First-principles data

triclinic Sr16Zn7SnP16 [P1] / HSEsol / volume: 25.4 Å³ per atom
CaCr4C4 [I4/m], (100) surface / r2SCAN+rVV10 / work function: 2.73 eV
cubic NbB [Fm-3m], non-spin-polarized / r2SCAN meta-GGA / volume: 12.2 Å³ per atom [experimental value: NbB (Cmcm): volume = 11.39 Å³/atom (diffraction)]
Cu8Ge3 [R-3c] / r2SCAN+rVV10 / volume: 12.5 Å³ per atom
tetragonal Ac3VN5 [I4/mcm] / r2SCAN meta-GGA / shear modulus: 58 GPa / Young's modulus: 150 GPa
Sn5S7 [C2/m] / r2SCAN+rVV10 / density: 4.81 g/cm³ / energy above competing phases: 38 meV/atom / cohesive energy: 3.72 eV/atom / states at Fermi level: 0.14 per eV per atom
orthorhombic Lu2Co2Al [Immm], (112) surface plane / r2SCAN meta-GGA / work function: 3.80 eV
tetragonal Zn5Al2S8 [I-4m2] / r2SCAN meta-GGA / binding energy of a hydrogen-like donor: 51.9 meV / orbital radius of a hydrogen-like donor: 16.7 Å / static permittivity that screens a point charge: 8.3
L21 Ru2VGa / r2SCAN meta-GGA / bulk modulus: 261 GPa
tetragonal Ca2Pt7AlAs3 [I-4m2], (116) surface plane / r2SCAN meta-GGA / surface energy: 1.04 J/m²
cubic ZrSi [Fm-3m] / r2SCAN meta-GGA / volume: 19.7 Å³ per atom [experimental value: ZrSi (Cmcm): volume = 17.49 Å³/atom (diffraction)]
Sr5La6Nb4O24 [C2/c], (20-1) surface / r2SCAN meta-GGA / surface energy: 1.06 J/m²